crystal  symmetry  case  theory  remark  result  experiment
Al2Ru  Cmcm, No. 63  -  PET-OMAD-S (machine-learned potential)  -  V/N 14 Å^3/atom  -
chalcopyrite MgGeP2  -  ε = +2.4% along [001], all other strain components zero  DFT (PBEsol)  -  lowest optical phonon frequency at Γ (imaginary shown as negative) 102.6 cm-1; mean electronic dielectric constant ε∞ 9.885; mean long-wavelength refractive index 3.144  -
Ag2SrO2  I41/amd, No. 141  -  DSH  -  calculated E_gap 3.4 eV  -
In3AlSe4  Pm-3m, No. 221  -  AM05  -  V/N 24 Å^3/atom  -
Cd5MgS4TeSe  Cm, No. 8  -  HSE06 hybrid DFT  -  maximum zone-centre phonon frequency ω_max of the modelled cell 313.7 cm-1; mixing enthalpy with respect to Cm MgCd5S4Te2 and Cm MgCd5S4Se2 4.578 meV/atom  -
ScNaO2  R-3m, No. 166  at 12 GPa  HISS  -  calculated E_gap 0.0 eV  -
NbBiO4  Cmc21, No. 36  (001) in-plane biaxial strain of +2%  PBEsol0  -  calculated E_gap 4.2 eV  unstrained NbBiO4 (phase not stated): band gap = 2.6 eV
Pt4Si3Ge  Pm, No. 6  uniaxial strain ε = -2% along [001]  r2SCAN meta-GGA  -  calculated E_gap 0.0 eV  -
GaB2NAs2  P3m1, No. 156  -  r2SCAN meta-GGA  -  V/N 13 Å^3/atom  -
Ta3Nb3As3Sb2P  C2  -  r2SCAN meta-GGA  -  ΔEf -0.5 eV/atom  -
Ga2B2As3Sb  R3m  -  MACE-MPA-0 (machine-learned potential)  -  Voigt–Reuss–Hill shear modulus 36.98 GPa; VRH Young's modulus 95.47 GPa; C11 130.1 GPa; C12 50.28 GPa; C13 43.74 GPa; C33 149.1 GPa  -
ZrNiF6  Fm-3m, No. 225  -  AM05  -  net magnetic moment μ 0.2 μB per atom  -
PtCuAl6  P4/mmm  -  EAM (force field)  -  lowest optical phonon frequency at Γ (imaginary shown as negative) 85.39 cm-1  -
Nb2Sr2O7  C2/m, No. 12  -  r2SCAN meta-GGA  -  V/N 18 Å^3/atom  Nb2Sr2O7 (Cmc21): volume = 13.58 Å³/atom (diffraction)
Sn2AlIn  P4/mmm, No. 123  -  optB88-vdW  -  density of electronic states g(E) within roughly 0.2 eV on either side of the Fermi level 0.461 states/eV per atom; Fermi velocity averaged over the Fermi surface 10.81 10⁵ m/s  -
MnCa2N2  C2/m, No. 12  -  DFT-LDA  not the ground state  density of electronic states g(E) within roughly 0.4 eV on either side of the Fermi level 0.550 states/eV per atom; spin polarisation near the Fermi level 29.89 %; largest local spin magnetic moment μ_spin 0.803 μ_B  -
InNaRb2I4  P2/m, No. 10  (100) in-plane biaxial strain of +0.75%  r2SCAN meta-GGA  -  V/N 45 Å^3/atom  -
CaPdCuGa  R3m  -  DFT (PBEsol)  -  C13 23.72 GPa; C33 73.00 GPa; C44 16.46 GPa; isotropically averaged Drude plasma energy 6.425 eV; intraband plasma frequency ωp (E ∥ ab) 7.332 eV; free-carrier plasma energy in the c direction 4.039 eV  -
Zr2Sn  I4/mcm  -  DFT-LDA  -  ΔEf -0.5 eV/atom  -
TaCa2RbO5  Immm, No. 71  -  SevenNet-l3i5 (machine-learned potential)  without LO-TO splitting  highest phonon wavenumber at q = 0 (without LO–TO splitting) 706 cm-1  -
tetra-auricupride (CuAu)  -  uniaxial strain ε = -2.4% along [001]  DFT-LDA  without LO-TO splitting  highest phonon wavenumber at q = 0 (without LO–TO splitting) 214 cm-1  -
BiSnCu  P63mc, No. 186  at 1 GPa  DFT (PBEsol)  -  density of electronic states g(E) within roughly 0.2 eV on either side of the Fermi level 0.414 states/eV per atom  -
BaCaNb2O6  Fm-3m  at 7.5 GPa  DFT (PBEsol)  without LO-TO splitting  highest phonon wavenumber at q = 0 (without LO–TO splitting) 811 cm-1  -
MoHfC  Fmmm, No. 69  -  DFT (PBEsol)  -  bulk modulus K 248 GPa  -
CoYK2O4  Pm, No. 6  -  DFT (PBEsol)  -  ΔEf -1.9 eV/atom  -
Al4NPAs2  P-42m  -1% biaxial strain in the (001) plane  HSE06 hybrid DFT  -  calculated E_gap 0.5 eV  -
YAg2Si2  Fmmm  -  r2SCAN meta-GGA  -  lattice constant a 5.844 Å; b-axis lattice constant 5.855 Å; c-axis lattice parameter 10.74 Å; crystallographic density Dx 6.520 g cm⁻³; mean distance to the closest neighbouring atom 2.573 Å; average distance from Si to its 5 nearest neighbors 2.521 Å  -
Mo5Lu  P4/mmm, No. 123  uniaxial strain ε = +1% along [100]  DFT (PBEsol)  without LO-TO splitting  highest phonon wavenumber at q = 0 (without LO–TO splitting) 261 cm-1  -
Al4GaAs5  Imm2, No. 44  -  r2SCAN meta-GGA  -  ΔEf -0.6 eV/atom  -
Zn3HgSeTe3  Amm2, No. 38  -  HISS  -  calculated E_gap 1.2 eV  -
LiO  P42/mnm, No. 136  -  PET-MAD-S 1.6+D3(BJ) (machine-learned potential)  -  V/N 9 Å^3/atom  LiO (P63/mmc): volume = 8.47 Å³/atom (diffraction)
BiScBa2O6  R-3, No. 148  -  r2SCAN meta-GGA  doubtful  hole effective mass (harmonic mean over directions) 1.190 m₀  -